Simulation summary

1. Zr$_2$VCN$_2$ [P3m1]: DFT (PBEsol) volume 10.9 Å³/atom
2. hexagonal sodium antimonide: DFT (PBEsol) elastic Debye temperature 232.0 K
3. α-titanium [P6$_3$/mmc], biaxial ε$_∥$ = +1.6%, (0001) plane: MEAM (force field) volume 17.9 Å³/atom [lab value: unstrained Ti (P63/mmc): volume 17.64 Å³/atom (diffraction)]
4. AuCuAl$_2$ [P3m1]: r2SCAN meta-GGA lowest optical phonon at the zone centre (negative if imaginary) 70.55 cm⁻¹